CoC4N2H8O4 (C2/m): calculated and measured properties

### Volume
| source | value | notes |
|---|---|---|
| experiment | 8.70 Å³/atom | 120 K, diffraction |
| r2SCAN+D3(BJ) | 8.513 Å³/atom | calculated |
| MACE-MPA-0+D3(BJ) (machine-learned potential) | 8.678 Å³/atom | calculated |
| rVV10 | 8.674 Å³/atom | calculated |
| HSE06+D3 | 8.626 Å³/atom | calculated |
| r2SCAN+rVV10 | 8.442 Å³/atom | calculated |